DFT results

crystal & symmetry & system & functional & remark & result & experiment \\
\hline
BaPt₄Cd & F4̄3m & +2% (001) biaxial strain & r²SCAN & - & minimum optical phonon frequency ω_min at the Γ point (imaginary modes negative) 51.27 1/cm & - \\
NiSiO3 & R-3 & -2.25% uniaxial strain along [0001] & MACE-MPA-0 (machine-learned potential) & - & E_strain 4.574 meV atom⁻¹; longitudinal stress in uniaxial tension (+) or compression (−) -7.151 GPa & - \\
BaRh₃Al₂ & P6/mmm & - & r²SCAN & - & ρ_0λ along c 7.293 10⁻¹⁶ Ω m² & - \\
BaCaSr₄In₂O₂ & I4/mmm & under +3.38% shear between [001] and [100] & r²SCAN & - & minimum optical phonon frequency ω_min at the Γ point (imaginary modes negative) 20.02 1/cm & - \\
RbAlBr₆ & P1 & - & r2SCAN+D3(BJ)-ATM & - & orientationally averaged electronic relative permittivity ε_r,∞ 2.771; polarization-averaged long-wavelength refractive index 1.665 & - \\
Al₂InP₃ & P6₃22 & -3.6% (101̄0) biaxial strain & r²SCAN & - & c-axis length 5.806 angstrom; crystallographic density D_x 4.219 g/cm³; average distance from each atom to its closest neighbor 2.520 angstrom; minimum distance from Al to its nearest neighbors 2.466 angstrom; distance from aluminum to the furthest atom in its first coordination sphere 2.692 angstrom; relative change in the (101̄0) interplanar spacing 3.588 % & - \\
ZrRh₂Pd & P4/mmm & - & PBEsol & - & formation energy from the elements -0.7 eV/atom & - \\
IrPS & P2₁3 & +3.6% [001] uniaxial strain & HSE06 & - & computed E_gap 2.7 eV & - \\
Zn₂AlBiO₆ & R3 & -3% (112̄0) biaxial strain & MVS & - & computed E_gap 1.8 eV & - \\
TiRu4 & I4/m & - & HSE06 & - & computed E_gap 0.0 eV & - \\
Y₂H₂TeSe₃ & Pm & - & PET-OMAD-S+D3(BJ) (machine-learned potential) & - & atomic volume 23 Å³ per atom & - \\
GaAuBi2 & R3m & at 6 GPa & PET-MAD-S 1.6 (machine-learned potential) & - & atomic volume 29 Å³ per atom & - \\
Ti₂Ge & P4/nmm & - & r²SCAN & - & minimum optical phonon frequency ω_min at the Γ point (imaginary modes negative) 123.2 1/cm & - \\
Si & C2/m & external pressure of 2 GPa & ωB97X & - & computed E_gap 5.3 eV & Si (diamond cubic, Fd-3m) at ambient pressure: band gap = 1.17 eV (0 K, literature experimental gap versus temperature) \\
Ba2CaSnSe4 & P2/m & - & r²SCAN & - & formation energy from the elements -1.8 eV/atom & - \\
LaYO₂ & R3̄m & - & SevenNet-0+D3(BJ) (machine-learned potential) & - & minimum optical phonon frequency ω_min at the Γ point (imaginary modes negative) 41.70 1/cm & - \\
Ni₂AgGa₂ & P3̄m1 & lattice fixed to that of Pt₂AgGa₂ & PBEsol+SOC & - & average DOS within approximately ±0.2 eV of the Fermi level 0.566 states/eV per atom & - \\
Nb2HfC3 & Immm & - & HSE06 & - & average DOS within approximately ±0.2 eV of the Fermi level 0.250 states/eV per atom & - \\
HfNi & P4/nmm & - & r2SCAN+rVV10 & - & formation energy from the elements -0.2 eV/atom & HfNi (Cmcm): formation enthalpy = -0.5006 eV/atom (298 K, direct synthesis calorimetry) \\
ScCoFeGe₂ & I4̄m2 & -2.25% (001) biaxial strain & r²SCAN & without LO-TO splitting & ω_max(Γ) 355 1/cm & - \\
MgTlAsCl₆ & P312 & - & PET-OMat-S (machine-learned potential) & without LO-TO splitting & ω_max(Γ) 292 1/cm & - \\
CoSiN2 & P63/mmc & - & MACE-MPA-0 (machine-learned potential) & - & minimum optical phonon frequency ω_min at the Γ point (imaginary modes negative) 79.03 1/cm & - \\
ScAuO₂ & R3̄m & - & AM05 & - & atomic volume 14 Å³ per atom & - \\
SnSi₂CGe₂ & I4̄m2 & - & HSE06 & - & atomic volume 19 Å³ per atom & - \\